Crystal	Symmetry	System	Method	Atomic volume [Å3/atom]	measured
ordered In₀.₂₅Al₀.₇₅P₀.₅Sb₀.₂₅As₀.₂₅	No. 38	under 4.5 GPa	PBEsol	22.8	-
Ga₄In₃P₆As	No. 160	(0001) biaxial strain, ε = -1.5%	r2SCAN+D3(BJ)	22.1	-
Ga₂ZnSiAs₄	No. 121	-	r2SCAN	22.1	-
Ag₃PS₄	No. 121	-	TM	21.3	Ag3PS4 (Pmn21): volume = 21.32 Å³/atom (diffraction)
MoZr₂HfN₄	No. 156	-	r2SCAN+SOC	11.4	-
Ti₂SrKO₆	No. 123	-	OFR2	11.9	-
Mn₂B	No. 140	-	r2SCAN	8.6	volume = 9.29 Å³/atom (diffraction)
AlSbSiS	No. 156	-	r2SCAN+rVV10	25.6	-
Sc6NiRu2Ir3	C2/m	+3% uniaxial strain along [010]	r2SCAN+SOC	16.5	-
ZnAlNO	Pmc21	-	PBEsol	11.0	-
Na2BeGeSe4	I-4	-	LDA	22.7	-
ordered MoIn₀.₅Ga₀.₅O₃	No. 6	-	r2SCAN	12.9	-
TaW2Mo	Imm2	-	PBEsol	16.0	-
SrRbCO₃F	No. 187	(10-10) biaxial strain, ε = -1%	PET-OMAD-S (machine-learned potential)	16.2	unstrained SrRbCO3F (P-6m2): volume = 16.65 Å³/atom (293 K, diffraction)
zinc blende ZnS	No. 216	-	PET-OMat-S (machine-learned potential)	20.2	volume = 19.84 Å³/atom (diffraction)
R-Nb2O5	C2/m	-	SevenNet-l3i5 (machine-learned potential)	14.7	volume = 14.64 Å³/atom (diffraction)
SnSb₂S₂Te₂	No. 160	-	r2SCAN+rVV10	28.3	-
LaNiBN	P4/nmm	-	LDA	12.4	volume = 13.29 Å³/atom (diffraction)
Hf₂BiNaO₆	No. 44	-1% [001] uniaxial strain	vdW-DF3-opt1	13.1	-
KSr2Nb3O10	P4/mmm	-	r2SCAN	14.6	-
ZrSi₂C₃	No. 44	-	r2SCAN	12.1	-
SnPd₅	No. 12	(010) biaxial strain, ε = -3%	r2SCAN	15.3	-
SiP	No. 164	(0001) biaxial strain, ε = -1%	LDA	19.4	unstrained SiP (Cmc21): volume = 20.64 Å³/atom (293 K, diffraction)
Sc₂SSeTe	No. 11	-	vdW-DF2	28.1	-
ordered In₀.₅Ga₀.₅As₀.₂₅Sb₀.₇₅	No. 8	under 3 GPa	PET-MAD-S 1.6 (machine-learned potential)	28.6	-
Ni2CuIn	Pmmm	-	SevenNet-0 (machine-learned potential)	13.4	-
AlCu₂Ba	No. 12	-	r2SCAN	22.9	-
Ir₂LaSrP₂	No. 164	-	HSE06	21.1	-
Al₄Pt₃Co	No. 146	under 1.5 GPa	EAM (force field)	14.7	-
Al₃Ga₂RuSc₃	No. 189	-	PET-OMat-S (machine-learned potential)	17.8	-
Fr4BiAsSb4	Fmm2	-	PBEsol	48.0	-
B19 IrW	-	-	vdW-DF2	16.3	volume = 14.78 Å³/atom (diffraction)